formula; symmetry; case; measured; functional; volume [Å³ per atom]
cinnabar-type HgSe; -; -; HgSe (F-43m): volume 28.15 Å³/atom (diffraction); r2SCAN meta-GGA; 27.8
Au5Ga; No. 155; biaxially strained by -1% in the (11-20) plane; -; MACE-MPA-0 (machine-learned potential); 17.9